compound & symmetry & method & atomic volume [Å³/atom] & observed \\
\hline
FeNbSi & Pnma, #62 & r2SCAN+rVV10 & 13.8 & - \\
Al$_2$MnO$_4$ spinel & Fd$\bar{3}$m, #227 & r²SCAN & 9.8 & - \\
Sb$_2$Te$_3$ & C2/m, #12 & optB86b-vdW & 32.4 & Sb2Te3 (R-3m): volume = 31.24 Å³/atom (diffraction) \\
V$_4$NiCuO$_{12}$ & P$\bar{1}$, #2 & r2SCAN+U & 11.1 & - \\